DFT results

Calculations on BN (Fmm2) (-3% uniaxial strain along [001], other dimensions held) with rev-vdW-DF2 (remark: without LO-TO splitting) yield a highest zone-center phonon of 1442 cm⁻¹. In experiments on unstrained BN (hexagonal layered (h-BN), P63/mmc), the highest zone-centre phonon is 1365 cm⁻¹ (powder, Raman spectroscopy).
With DFT-PBE, we obtain for hexagonal La2Sn (P63/mmc) (in the La2Pb lattice) (remark: without LO-TO splitting) a highest zone-center phonon of 118 cm⁻¹.
Calculations on trigonal In2CS (P3m1) with PBE+D3(BJ) (remark: without LO-TO splitting) yield a highest zone-center phonon of 522 cm⁻¹.
With PET-OMat-S (machine-learned potential), we obtain for orthorhombic PtTiSi2 (Pmn21) (remark: without LO-TO splitting) a highest zone-center phonon of 380 cm⁻¹.
Calculations on hexagonal ZrMoSe4 (P-6m2) with GFN1-xTB (tight binding) (remark: doubtful: it relaxed to a cell whose proportions differ from the given one's by over 8%; without LO-TO splitting) yield a highest zone-center phonon of 265 cm⁻¹.
Calculations on rock-salt GdN (biaxial ε_∥ = -1%, (110) plane) with DFT-PBE (remark: without LO-TO splitting) yield a highest zone-center phonon of 168 cm⁻¹.
With DFT-PBE, we obtain for tetragonal HfO2 (P42/nmc) (P = 10 GPa) (remark: without LO-TO splitting) a highest zone-center phonon of 686 cm⁻¹. Measurements on HfO2 (P21/c) at ambient pressure find a highest zone-centre phonon of 773 cm⁻¹ (Raman scattering).
Calculations on rhombohedral ZnGeN2 (R3m) with PET-OMat-S (machine-learned potential) (remark: without LO-TO splitting) yield a highest zone-center phonon of 734 cm⁻¹. As measured, ZnGeN2 (Pna21) has a highest zone-centre phonon of 785.9 cm⁻¹ (single crystal, polarized micro-Raman).
Calculations on vacancy-ordered double perovskite Cs2SnCl6 (biaxial ε_∥ = -2%, (001) plane) with PET-OMAD-S+D3(BJ) (machine-learned potential) (remark: without LO-TO splitting) yield a highest zone-center phonon of 306 cm⁻¹. As measured, unstrained Cs2SnCl6 (vacancy-ordered double perovskite, Fm-3m) has a highest zone-centre phonon of 308 cm⁻¹ (powder, Raman spectroscopy).
With SevenNet-0 (machine-learned potential), we obtain for tetragonal La4InSnSi4 (P4/m) (remark: without LO-TO splitting) a highest zone-center phonon of 353 cm⁻¹.
With rev-vdW-DF2, we obtain for orthorhombic Ge2SSe (Amm2) (remark: without LO-TO splitting) a highest zone-center phonon of 282 cm⁻¹.
Calculations on rhombohedral Zn5In (R32) with PET-OMAD-S (machine-learned potential) (remark: without LO-TO splitting) yield a highest zone-center phonon of 185 cm⁻¹.
With PET-OMat-S (machine-learned potential), we obtain for tetragonal GeBiSbSe4 (I-4m2) (remark: without LO-TO splitting) a highest zone-center phonon of 131 cm⁻¹.
With MACE-MPA-0 (machine-learned potential), we obtain for trigonal K3LiCr2O8 (P-3m1) (remark: without LO-TO splitting) a highest zone-center phonon of 964 cm⁻¹.
Calculations on tetragonal ZnSnO2 (P4mm) with rev-vdW-DF2 (remark: without LO-TO splitting) yield a highest zone-center phonon of 520 cm⁻¹.
With SevenNet-0 (machine-learned potential), we obtain for rhombohedral Au2AgSn3 (R-3c) (remark: without LO-TO splitting) a highest zone-center phonon of 129 cm⁻¹.
With DFT-PBE, we obtain for rhombohedral In4S3Se3 (R32) (remark: without LO-TO splitting) a highest zone-center phonon of 268 cm⁻¹.
Calculations on trigonal SiGe7 (P3m1) (-4.5% [0001] uniaxial strain) with Tersoff (force field) (remark: without LO-TO splitting) yield a highest zone-center phonon of 451 cm⁻¹.
With DFT-PBE, we obtain for trigonal WSiC2 (P3m1) (biaxial ε_∥ = +2.25%, (0001) plane) (remark: without LO-TO splitting) a highest zone-center phonon of 736 cm⁻¹.
Calculations on cubic CoPt (Pm-3m) with DFT-PBE (remark: without LO-TO splitting) yield a highest zone-center phonon of 195 cm⁻¹.
Calculations on monoclinic RhCuAl2 (P2/m) with MACE-MPA-0 (machine-learned potential) (remark: without LO-TO splitting) yield a highest zone-center phonon of 313 cm⁻¹.
With vdW-DF-C09, we obtain for IrO2 (P42/mnm) (+1.5% biaxial strain in the (001) plane, other dimensions held) (remark: without LO-TO splitting) a highest zone-center phonon of 721 cm⁻¹. In the lab, unstrained IrO2 (rutile, P42/mnm) shows a highest zone-centre phonon of 752 cm⁻¹ (A1g, highest of Raman-active modes only, Raman scattering).
With PET-OMAD-S (machine-learned potential), we obtain for zinc-blende CdTe (F-43m) (+1% uniaxial strain along [001], other dimensions held) (remark: without LO-TO splitting) a highest zone-center phonon of 142 cm⁻¹. When unstrained CdTe (F-43m) is measured, the highest zone-centre phonon is 141 cm⁻¹ (Raman scattering).
With DFT-r2SCAN, we obtain for CsCl-type RuSi (Pm-3m) (remark: without LO-TO splitting) a highest zone-center phonon of 232 cm⁻¹.
With DFT-PBE, we obtain for trigonal Ga3AlN4 (P3m1) (remark: without LO-TO splitting) a highest zone-center phonon of 740 cm⁻¹.
With DFT-PBEsol, we obtain for GaAlNP (P3m1) (+3% uniaxial strain along [0001]) (remark: without LO-TO splitting) a highest zone-center phonon of 514 cm⁻¹.
Calculations on orthorhombic Zr2TiSiO8 (Cmmm) with rigid-ion Morse (force field) (remark: without LO-TO splitting) yield a highest zone-center phonon of 947 cm⁻¹.
With optB88-vdW, we obtain for Janus SnSSe (P3m1) (remark: without LO-TO splitting) a highest zone-center phonon of 287 cm⁻¹.
Calculations on hexagonal WMoS4 (P-6m2) with rev-vdW-DF2 (remark: without LO-TO splitting) yield a highest zone-center phonon of 460 cm⁻¹.
With DFT (LDA), we obtain for GeSb4S4 (P-3m1) (remark: without LO-TO splitting) a highest zone-center phonon of 266 cm⁻¹.
Calculations on Fe2Co7Pt (P3m1) with EAM (force field) (remark: without LO-TO splitting) yield a highest zone-center phonon of 309 cm⁻¹.
Calculations on trigonal Ge5Si (P3m1) (P = 1.5 GPa) with GFN1-xTB (tight binding) (remark: without LO-TO splitting) yield a highest zone-center phonon of 331 cm⁻¹.